K3Ag3Ta2S8 (C2/c): calculated and measured properties

### Volume
| source | value | notes |
|---|---|---|
| r²SCAN+rVV10 | 26.94 Å³/atom | calculated |
| experiment | 25.37 Å³/atom | diffraction |